Simulation summary

LDA predicts that V2Se5 in No. 139 has a calculated E_g of 0.00 eV. PBE predicts that ordered InCl0.5Br0.5 in No. 166 has a calculated E_g of 1.01 eV. r²SCAN gives ordered Na0.5Li0.5TaO3 in No. 65 a calculated E_g of 2.82 eV. Measurements on unstrained BP (phase not stated) find a band gap of 2.1 eV (indirect, approximate). GW (G0W0 from PBE) gives wurtzite BP in No. 186 (under biaxial strain of +2% in the (0001) plane, other dimensions fixed) a calculated E_g of 1.83 eV. Experiment gives unstrained SiO2 (phase not stated) a band gap of 9.0 eV (300 K). PBEsol gives orthorhombic tridymite (SiO2) in No. 20 (+1.5% biaxial strain parallel to (001)) a calculated E_g of 5.56 eV. PBE gives ordered Sc0.5In0.25Al0.25N in No. 10 (uniaxial strain ε = +0.75% along [001]) a calculated E_g of 1.42 eV. WC gives Ti3VCN3 in No. 38 a calculated E_g of 0.00 eV. GW (G0W0 from PBE) gives cubic CsPbBr3 in No. 221 (-2% biaxial strain parallel to (111)) a calculated E_g of 2.72 eV. PBE+D3(BJ) gives a sheet of InTe a calculated E_g of 1.61 eV. r²SCAN gives HfZrO4 in P-4m2 (+1% uniaxial strain along [100]) a calculated E_g of 4.74 eV. r²SCAN predicts that ScAlAs2 in P3m1 (on the lattice of GaAlAs2) has a calculated E_g of 1.81 eV. PBE predicts that SiGeC14 in Imm2 has a calculated E_g of 1.55 eV. GLLB-SC gives BAlN2 in No. 115 a calculated E_g of 5.37 eV. In the lab, SnSSe (alloy, P-3m1) shows a band gap of 1.59 eV (nanostructure, diffuse reflectance). PBE+D3(BJ) gives Janus SnSSe in No. 156 a calculated E_g of 0.75 eV. HSE06 gives a two-dimensional crystal of PbTe a calculated E_g of 1.16 eV. r²SCAN+D3(BJ)-ATM predicts that Zr2Pd3AlCl2 in No. 119 (external pressure of 1.5 GPa) has a calculated E_g of 0.00 eV. HSE06@PBE gives MgTlH3 in Pm-3m (+3% biaxial strain in the (110) plane, other dimensions held) a calculated E_g of 1.50 eV. In the lab, unstrained Ga (Cmce) shows a band gap of 0 eV (a metal, no gap). revPBE+D3(BJ) predicts that Ga in No. 220 (under biaxial strain of +1% in the (111) plane, other dimensions fixed) has a calculated E_g of 0.00 eV. In the lab, LiTaO3 (R3c) shows a band gap of 4.8 eV. PBE0@PBE predicts that ferroelectric LiTaO3 (initially R3c) has a calculated E_g of 6.26 eV. When Bi (R-3m) is measured, the smallest direct gap is 0.01 eV (semimetal, gap at L point, approximate). revTPSS gives rhombohedral Bi in No. 166 a calculated E_g of 0.00 eV. When unstrained YB2 (P6/mmm) is measured, the band gap is 0 eV (metallic, no gap). WC predicts that AlB2-type YB2 in P6/mmm (+0.8% biaxial strain in the (0001) plane) has a calculated E_g of 0.00 eV. rSCAN gives GeTiO4 in No. 65 (fixed GeSiO4 cell) a calculated E_g of 1.92 eV. HSE06 gives Ba2PbHfO6 in No. 123 a calculated E_g of 2.51 eV. Experimentally, InP (F-43m) has a band gap of 1.35 eV (300 K). GW (G0W0 from PBEsol) gives zinc-blende InP a calculated E_g of 1.18 eV.